Within HSE, Al3Ba2InO8 in No. 143 is found to have a calculated Eg^dir of 4.708 eV. Within r2SCAN+D3(BJ), C4H8N2O4 in No. 12 is found to have a mean atomic volume of 9.1 Å³ per atom. As measured, C4H8N2O4 (C2/m) has a volume of 9.35 Å³/atom (diffraction).